half-Heusler NiTiSb / LAK / volume 18.0 Å³/atom; vs measured: volume = 16.92 Å³/atom (diffraction)
CeRh3 (Pm-3m) / PET-OMat (a learned potential that was trained on PBE), at its own relaxed structure and not DFT's / formation energy -0.61 eV/atom
SnCdNa₂S₄ (C2, No. 5), on the r2SCAN+rVV10 structure / PBE0 / computed band gap 3.65 eV
Bi₂O₂Se (I4/mmm, No. 139), on the r2SCAN structure / G0W0@r2SCAN / computed least direct gap 2.14 eV
Mg3Cd (P63/mmc) / LDA / longitudinal speed of sound 4.60 km/s / transverse speed of sound 2.53 km/s / Debye temperature 307 K; vs measured: Debye temperature = 290 K (calorimetric, low-temperature limit)
ICl (P2₁/c, No. 14) / HSE06, corrected for spin-orbit coupling (remark: it relaxed far from the starting structure) / formation energy -0.16 eV/atom; vs measured: formation enthalpy = -8.4 kcal/mol (298 K)
Ba₆SbB₃S₁₂ (P2₁/c, No. 14) / PBE / lattice constant a 13.053 Å / lattice constant b 21.254 Å / lattice constant c 8.561 Å / cell angle β 102.22 degrees
C49 ZrSi₂ / B3LYP (remark: perhaps far from converged in the k-mesh) / elastic constant C33 284 GPa / elastic constant C44 94.2 GPa / elastic constant C66 98.8 GPa
SrGa2S4 (Fddd) / vdW-DF2 / volume 25.6 Å³/atom
B2 CoAl (Pm-3m) / LDA / net magnetic moment 0.00 μB/atom
Nb₂CaO₆ (Pbcn, No. 60), on the r2SCAN structure / r2SCAN with independent particles and G0W0's gap, at long wavelengths / refractive index 2.06 / birefringence 0.0649; vs measured: refractive index = 2.1 (along b, immersion in S-Se melts)
Ga₂MgS₄ (C2/c, No. 15) / r2SCAN+D3 / formation energy -1.10 eV/atom
chalcopyrite AlAgS₂ (I-42d, No. 122), on the r2SCAN structure / G0W0@r2SCAN / computed least direct gap 3.44 eV; vs measured: band gap = 3.13 eV (chalcopyrite)
Cr₂K₃P₃S₁₂ (P2₁/c, No. 14) / vdW-DF3-opt2 (remark: it relaxed far from the starting structure) / spin moment of Cr 2.61 μB
cubic SnMg₂ / r2SCANh / isotropic shear modulus 37.0 GPa / isotropic Young's modulus 88.2 GPa / isotropic Poisson's ratio 0.192 / elastic constant C11 91.2 GPa / elastic constant C12 26.0 GPa / elastic constant C13 26.0 GPa; vs measured: shear modulus = 34.2 GPa (Voigt average from measured stiffnesses), C11 = 82.4 GPa (sound velocities), C12 = 20.8 GPa (sound velocities)
B1 LiCl / MS2 / longitudinal speed of sound 5.71 km/s / transverse speed of sound 3.37 km/s / Debye temperature 436 K; vs measured: longitudinal speed of sound = 5.26 km/s (298 K), transverse speed of sound = 3.06 km/s (at 298 K), Debye temperature = 420 K
hercynite (Al₂FeO₄) / PBEsol / volume 9.6 Å³/atom; vs measured: volume = 9.69 Å³/atom (diffraction)
Na2W2O7 (Cmce) / revPBE / static dielectric constant 10.1; vs measured: static permittivity = 8.1 (ceramic, microwave frequency)
In₂La₂BaSe₇ (Pbam, No. 55) / rVV10 / lattice constant a 12.314 Å / lattice constant b 13.162 Å / lattice constant c 4.256 Å
PdI₂O₆ (Pbca, No. 61) / r2SCAN / lattice constant a 6.052 Å / lattice constant b 6.135 Å / lattice constant c 14.772 Å; vs measured: a = 5.839, b = 6.037, c = 15.071 Å (293 K, diffraction, on the paper's own axes)
scheelite-type WPbO₄ (I4₁/a, No. 88), on the r2SCAN structure / G0W0@HSE06 / computed band gap 5.35 eV; vs measured: optical gap = 3.8 eV (Urbach fit of room-temperature absorption edge)
full-Heusler GaNbNi₂ / r2SCAN+D3 / lattice constant a 5.904 Å; vs measured: a = 5.956 Å (experimental value quoted from Waki et al.)
double perovskite BiNaCs₂Cl₆ / SCAN / formation energy -1.85 eV/atom
bcc K / B3LYP / volume 75.3 Å³/atom; vs measured: volume = 71.77 Å³/atom (66 K, diffraction)